1. CaZn2GaSi (I4mm), on the lattice of SrZn2GaSi: DFT-r2SCAN lowest optical phonon at the zone centre (negative if imaginary) 73.03 cm⁻¹
2. MgLaPdSi2 (I-4m2, tetragonal): mBEEF volume 19 Å³/atom
3. 3R-WS2 (R3m, rhombohedral), +0.5% uniaxial strain parallel to [11-20]: r2SCAN+D3(BJ) (remark: without LO-TO splitting) highest zone-center phonon 437 cm-1 [expt.: WS2 (P63/mmc): highest zone-centre phonon = 438 cm⁻¹ (at 300 K, by infrared reflectance, on a pressed pellet)]
4. Zr2PtNiGe2 (P-4m2, tetragonal), cell parameters taken from Ti2PtNiGe2: DFT-r2SCAN calculated smallest direct gap 0.944 eV